Calculated properties

formula & space group & theory & average volume per atom [Å^3/atom] & measured \\
\hline
Y2TiSb3 & R-3m & DFT (PBE) & 27.4 & - \\
hexagonal scandium trifluoride & P6/mmm & DFT (r2SCAN) & 17.9 & volume = 17.69 Å³/atom (305 K, diffraction) \\
double perovskite strontium magnesium tungstate & I4/m & hybrid DFT (HSE06) & 12.3 & - \\
monoclinic Ca2SrI6 & C2/m & r²SCAN+rVV10 & 43.2 & - \\